First-principles data

We ran at 0 K, r2SCAN on Ag2TaNbO6 (space group P2_1) and found that its largest clamped Pockels coefficient r is 95.32 pm/V, its clamped n³r in the best direction is 1417.6 pm/V and its largest clamped n³r over the permittivity along the field is 10.00 pm/V.
When BaCu6P2 (space group P4/mmm) is calculated with r2SCAN, for the best-conducting or the mean polarisation (remark: above a zero of ε1 at 1.60 eV that is too damped to count), the energy of the lowest plasmon for the best-conducting or the mean polarisation is 12.77 eV.
When LaPdSb (space group F-43m) (temperature: 300) is calculated with Boltzmann equation in PBEsol, the mean lattice thermal conductivity at 300 K by the Boltzmann equation in PBEsol is 2.39 W/(m K), the lattice thermal conductivity in its worst direction at 300 K by the Boltzmann equation in PBEsol is 2.39 W/(m K), the ratio of the best direction's lattice thermal conductivity to the worst's at 300 K by the Boltzmann equation in PBEsol is 1.00, the mean width of the phonons, as a share of their frequency, at 300 K by the Boltzmann equation in PBEsol is 1.9 % and the share of the lattice thermal conductivity that is tunnelling between modes at 300 K by the Boltzmann equation in PBEsol is 3 %.
When MgO (space group Fm-3m) is calculated with HSE06, the volume is 9 Å³ per atom. Experiment gives MgO (Fm-3m) a volume of 9.35 Å³/atom (300 K, diffraction).
We ran r2SCAN+rVV10 on TlICl (space group I4/mmm) and found that its computed least direct gap is 1.92 eV.
When Rb2W3O9(TeO3) (space group P31c) is calculated with HSE06 with spin-orbit coupling, the spin splitting at the conduction edge in HSE06 is 0.000 meV and the Rashba coefficient of the conduction edge in HSE06 is 0.19 eV Å.
When GeBr2 (space group P-3m1) is calculated with r2SCAN+rVV10, the energy of formation is -0.5 eV per atom.
We ran r2SCAN+rVV10 on RbCrSnS4 (space group Pm) and found that its mean electron mass is 0.69 electron masses.